We ran AM05 on a neutral Ga vacancy (site 1 of 3) in InGa3Al2N6 (Pm) (24-atom cell) and found that its cell spin magnetic moment is 3 μ_B and its largest atomic spin magnetic moment is 0.604 μ_B.
We ran GGA-PBE on KLaTi2O6 (Fm-3m) and found that its lattice parameter a is 7.863 angstrom, its density is 5.052 g/cm^3, its mean NN distance is 2.129 angstrom and its mean nearest-neighbour (NN) distance of titanium for a coordination number of 6 is 1.966 angstrom.
When TiTa4VC4 (C2/m) is calculated with GGA-PBE, the near-Fermi-level density of states (DOS, window half-width ≈ 0.4 eV) is 0.286 states/eV per atom.
When a sheet of hexagonal GaTe (P63/mmc) (2 layers) is calculated with rev-vdW-DF2, the VBM depth below vacuum is 5.11 eV. Measurements on GaTe (C2/m) find an ionisation energy of 4.95 eV.
We ran GGA-PBEsol on a neutral vacant Pb site (Va_Pb) in altaite (PbTe) (supercell of 32 atoms) and found that its average outward movement of the atoms coordinating the defect site is 0.008 angstrom and its maximum atomic displacement in the host lattice is 0.040 angstrom.
We ran GGA-PBE on the LaIrSi3 (100) surface (I4mm) (thickness t = 8.6 Å) and found that its near-Fermi-level density of states (DOS, window half-width ≈ 0.2 eV) is 0.458 states/eV per atom.
When the GaAl2AsSb2 (010) surface (Imm2) (thickness t = 19.1 Å) is calculated with PBE0@PBE, the electron affinity (EA) is 3.72 eV.
When the monoclinic Ga2O3 (100) surface (thickness t = 12.1 Å) is calculated with HSE06@PBE, the electron affinity (EA) is 4.74 eV. When it is measured, the electron affinity is 4 eV (single crystal, (100) face, photoemission spectroscopy).
When ZrO2 (P42/nmc) is calculated with HSE06@PBE, the computed widest DOS gap near the Fermi level EF is 6.068 eV and the computed ε(lowest unoccupied) − ε(highest occupied) is 6.068 eV. When it is measured, the band gap is 5.8 eV (tetragonal).
We ran rev-vdW-DF2 on Fe2SeTe (P4mm) and found that its atomic volume is 19.4 Å³ per atom.
We ran GGA-PBEsol on the ordered In0.2Ga0.4Al0.4As (11-20) surface (R3m) (thickness t = 8.1 Å) and found that its VBM depth below vacuum is 5.12 eV.
We ran r²SCAN on a Se substitutional on P (Se_P) (4-fold site) in FeTi2P2Cl2 (P1) (substitution level 1/8) and found that its near-Fermi-level density of states (DOS, window half-width ≈ 0.4 eV) is 0.469 states/eV per atom, its near-EF spin polarization is -33.38 %, its cell spin magnetic moment is 7.193 μ_B and its largest atomic spin magnetic moment is 2.332 μ_B.
We ran r²SCAN on TaSiC2 (R3m) and found that its lattice parameter a is 3.203 angstrom and its cell parameter along the c axis is 16.60 angstrom.
When the (11-20) surface of La2O2Se (P-3m1) (4.0 Å film) is calculated with SevenNet-0+D3(BJ) (machine-learned potential), the γ_surf is 0.92 J/m².
When CsKTe3 (Cmc21) is calculated with HSE06@PBE, the computed band-gap energy is 0.80 eV.
When a neutral vacant N site (Va_N) (site 5 of 8) in Ga3V3N8 (Pm) (supercell of 28 atoms) is calculated with revPBE, the cell spin magnetic moment is 1 μ_B and the largest atomic spin magnetic moment is 0.420 μ_B.
We ran GGA-PBE on the rutile-type IrO2 (001) surface (thickness t = 6.4 Å) and found that its mean NN distance is 1.917 angstrom, its height difference between the highest and lowest nuclei in the film is 4.837 angstrom and its closest atom–atom distance is 1.892 angstrom.
We ran GGA-PBE on the (11-20) surface of RbAsF6 (R-3) (11.7 Å film) and found that its electron affinity (EA) is 4.42 eV.
When CdScInSe4 (P222) is calculated with LDA, the E_f is -0.84 eV/atom.
When FeCoPd (I4mm) is calculated with GGA-PBEsol, the magnetic moment per atom is 1.58 μB per atom.
We ran GGA-PBE on hexagonal FeSe and found that its lattice parameter a is 3.826 angstrom and its cell parameter along the c axis is 5.015 angstrom. In the lab, it shows a = 3.644, c = 5.97 Å (NiAs type).
We ran PW91 on In3AlGa2Zn3O12 (Cm) (remark: doubtful: it includes the strain energy of another functional's geometry) and found that its E_f is -1.78 eV/atom.
We ran MACE-MPA-0 (machine-learned potential) on Sr2HfPbO6 (P4/mmm) and found that its compression modulus is 137 GPa.
When TaAs (I41md) is calculated with GGA-PBE, the computed band-gap energy is 0.00 eV.